{"formula": "RbAlAsH", "sg": "P3m1", "xc": "hybrid DFT (HSE06)", "theoretical band gap [eV]": 2.87}
{"formula": "HeZnTe", "sg": "F-43m", "xc": "HSEsol", "volume [Å³ per atom]": 20.0}
{"formula": "Li3VO4", "sg": "I-42m", "xc": "DFT-PBE", "volume [Å³ per atom]": 10.9, "lab value": "Li3VO4 (Pmn21): volume = 10.65 Å³/atom (diffraction)"}
{"formula": "Fe2NiBe3", "sg": "P6_3/mmc", "xc": "DFT (r2SCAN)", "formation energy [eV per atom]": -0.19}
{"formula": "Sc2NiPtP2", "sg": "P2_1/m", "xc": "DFT (r2SCAN)", "density [g/cm³]": 7.58, "energy above competing phases [meV/atom]": -5, "cohesive energy [eV/atom]": 5.52, "states at Fermi level [per eV per atom]": 0.051}
{"formula": "Cs4Cd2I3Br5", "sg": "P1", "xc": "r2SCAN+rVV10", "net magnetic moment [μB per atom]": 0.00}
{"formula": "PdTiF8", "sg": "C2", "xc": "hybrid DFT (HSE06)", "theoretical band gap [eV]": 3.51}
{"formula": "NaTlHg2F6", "sg": "R3", "xc": "r2SCAN+rVV10", "formation energy [eV per atom]": -1.95}
{"formula": "SiTe2", "sg": "P4_2/nmc", "xc": "r2SCAN+rVV10", "volume [Å³ per atom]": 31.5}
{"formula": "CrO2", "sg": "I-42d", "xc": "r2SCAN+U", "volume [Å³ per atom]": 16.8, "lab value": "CrO2 (P42/mnm): volume = 9.50 Å³/atom (diffraction)"}
{"formula": "Fe5NiAs6", "sg": "C2/m", "xc": "DFT (r2SCAN)", "energy above competing phases [meV/atom]": 42, "states at Fermi level [per eV per atom]": 0.30}
{"formula": "Na2MnS3", "sg": "C2/m", "xc": "DFT (r2SCAN)", "formation energy [eV per atom]": -1.09}
{"formula": "S3O4Cl4", "sg": "P1", "xc": "hybrid DFT (HSE06)", "theoretical least direct gap [eV]": 3.74}
{"formula": "Cr2(HF2)F5", "sg": "Aem2", "xc": "r2SCAN+U", "net magnetic moment [μB per atom]": 0.00}
{"formula": "NiFeP2S6", "sg": "C2", "xc": "r2SCAN+rVV10", "net magnetic moment [μB per atom]": 0.00}
{"formula": "Mn4TiO6", "sg": "I-4", "xc": "r2SCAN+U", "largest atomic moment [μB]": 4.04, "magnetisation [T]": 0.00, "lead of parallel spins over the best other order [meV per magnetic atom]": -83}
{"formula": "MgTiF6", "sg": "R-3", "case": "no spin", "xc": "DFT (r2SCAN)", "volume [Å³ per atom]": 13.2}
{"formula": "BaZrN2", "sg": "P4/nmm", "xc": "hybrid DFT (HSE06)", "theoretical band gap [eV]": 2.07, "lab value": "band gap = 1.97 eV (polycrystal, optical absorption edge)"}
{"formula": "NaZr2VSe4", "sg": "R-3m", "xc": "r2SCAN+rVV10", "formation energy [eV per atom]": -1.37}
{"formula": "DyPd2Si", "sg": "Pnma", "xc": "DFT-PBE", "formation energy [eV per atom]": -0.98}
{"formula": "Al3CrV2O12", "sg": "C2/m", "xc": "DFT (r2SCAN)", "remark": "the magnetic order is undecided", "largest atomic moment [μB]": 0.77, "magnetisation [T]": 0.06, "lead of parallel spins over the best other order [meV per magnetic atom]": 0.0}
{"formula": "Li3TlHg2Te4", "sg": "I-4m2", "xc": "hybrid DFT (HSE06)", "theoretical least direct gap [eV]": 1.61}
{"formula": "Sr2RhSi3", "sg": "Fmmm", "xc": "DFT (r2SCAN)", "volume [Å³ per atom]": 23.1}
{"formula": "Sr2CrNbO6", "sg": "I4/m", "xc": "DFT (r2SCAN)", "density [g/cm³]": 5.66, "cohesive energy [eV/atom]": 6.14}
{"formula": "TlInF4", "sg": "P4/mmm", "xc": "DFT (r2SCAN)", "formation energy [eV per atom]": -2.48}
{"formula": "BaSm2PtO5", "sg": "P4/mbm", "xc": "DFT (r2SCAN)", "density [g/cm³]": 8.94, "energy above competing phases [meV/atom]": -32}
{"formula": "AgSe2", "sg": "Pnnm", "xc": "DFT (r2SCAN)", "net magnetic moment [μB per atom]": 0.00}
{"formula": "CaCdSi2O4(OH)4", "sg": "P1", "xc": "DFT-PBEsol", "net magnetic moment [μB per atom]": 0.00}
{"formula": "Ag3SI", "sg": "Pm-3m", "xc": "r2SCAN+rVV10", "volume [Å³ per atom]": 23.9, "lab value": "volume = 23.39 Å³/atom (diffraction)"}
{"formula": "TlCdCl3", "sg": "Pnma", "xc": "hybrid DFT (HSE06)", "theoretical least direct gap [eV]": 4.30}
{"formula": "Cu2GaAlS4", "sg": "I-4", "xc": "hybrid DFT (HSE06)", "theoretical band gap [eV]": 2.61}
{"formula": "Y2NbSiN5", "sg": "Ima2", "xc": "DFT (r2SCAN)", "formation energy [eV per atom]": -1.52}